Computed values

DFT-PBE predicts that GeSn5N8 (space group I-4) has an average volume per atom of 14.7 Å³ per atom.

DFT-PBE predicts that Tl4PtNiH4 (space group No. 123) has an average DOS within approximately ±0.2 eV of the Fermi level of 0.224 states/eV per atom.

DFT-PBE predicts that Ti2WRu3 (space group No. 65) has a maximum first-shell bond length around titanium of 2.678 Å.

PET-MAD-S 1.6 (machine-learned potential) predicts that Sc3GaO6 (space group No. 146) (-3% equibiaxial strain in (11-20)) has an average volume per atom of 10.8 Å³ per atom.

SevenNet-0 (machine-learned potential) gives FePdB2 (space group No. 38) (remark: doubtful: it relaxed to a cell whose proportions differ from the given one's by over 8%) a frequency of the lowest Γ-point optical mode (negative values denote imaginary frequencies) of 67.17 cm-1.

DFT (LDA) gives ScBiFe2O6 (space group R3) (-4.5% biaxial strain in the (0001) plane, other dimensions held) a mean nearest-neighbour distance of 1.913 Å, a minimum distance from Bi to its nearest neighbors of 2.224 Å and a maximum first-shell bond length around bismuth of 2.404 Å.

MACE-MPA-0 (machine-learned potential) predicts that PbSi2Ge3 (space group No. 8) (+1.5% equibiaxial strain in (100)) has a strain energy Es of 2.390 meV per atom and an average of the two in-plane principal stresses (tension taken as positive) of 1.007 GPa.

DFT-PBEsol predicts that ScTaB2 (space group Pmn21) (-0.75% uniaxial strain along [010]) has a maximum first-shell bond length around tantalum of 2.623 Å and an avg. transverse strain εT of 0.153 %.

DFT (LDA) gives AgNO3 (space group No. 167) an average volume per atom of 11.9 Å³ per atom. As measured, AgNO3 (Pbca) has a volume of 12.97 Å³/atom (diffraction).

HSE06@PBE predicts that Mg3Ag2Se4 (space group No. 215) has a calculated lowest direct band-gap energy E_dir of 1.790 eV.

DFT-r2SCAN gives Hf2TiN3 (space group C2/m) (C2/m order) (remark: doubtful: it includes the strain energy of another functional's geometry) a ΔEf of -1.97 eV per atom.

DFT (LDA) predicts that bunsenite (NiO) (+1.5% equibiaxial strain in (001)) (remark: not the ground state; doubtful) has a strain energy Es of 4.003 meV per atom and an average of the two in-plane principal stresses (tension taken as positive) of 4.383 GPa.

DFT-PBEsol predicts that InGaAlSb3 (space group No. 44) ([001] axis strained by +1%, remaining dimensions unchanged) has a strain energy Es of 0.690 meV per atom and a stress along the uniaxial loading direction (positive for tension) of 0.717 GPa.

DFT-PBE gives La2Zr2O7 pyrochlore (+3% [001] uniaxial strain) (remark: doubtful) a hole effective mass (harmonic mean over directions) of 0.819 m₀.

DFT (LDA) gives K4LiInF8 (space group C2/m) a calculated lowest direct band-gap energy E_dir of 3.938 eV.

MACE-MPA-0 (machine-learned potential) predicts that Si-III has an average volume per atom of 18.4 Å³ per atom. When it is measured, the volume is 18.26 Å³/atom (diffraction).

revTPSS predicts that Ba2CrReO6 (space group No. 225) (remark: doubtful: it includes the strain energy of another functional's geometry) has a ΔEf of -2.25 eV per atom.

PET-MAD-S 1.6 (machine-learned potential) predicts that rock-salt NaF (space group Fm-3m) has an average volume per atom of 12.1 Å³ per atom. Experiment gives it a volume of 12.49 Å³/atom (341 K, diffraction).

PET-OMAD-S (machine-learned potential) predicts that AlIn5As6 (space group Cm) (+2% uniaxial strain along [010]) has a strain energy Es of 2.252 meV per atom and a stress along the uniaxial loading direction (positive for tension) of 1.333 GPa.

TPSS gives In2GaPSb2 (space group No. 44) (remark: doubtful: it includes the strain energy of another functional's geometry) a ΔEf of -0.08 eV per atom.

SevenNet-0 (machine-learned potential) predicts that fct FePt has a ΔEf of -0.23 eV per atom. In the lab, it shows a formation enthalpy of -45.9 kJ/mol (give or take 0.02).

SevenNet-l3i5 (machine-learned potential) gives antifluorite Be2Si (+1% equibiaxial strain in (001)) an average volume per atom of 12.3 Å³ per atom.

MACE-MPA-0 (machine-learned potential) gives KScPBr (space group No. 160) a frequency of the lowest Γ-point optical mode (negative values denote imaginary frequencies) of 73.14 cm-1.

LAK gives Ge2SiC (space group No. 156) an average DOS within approximately ±0.2 eV of the Fermi level of 0.217 states/eV per atom.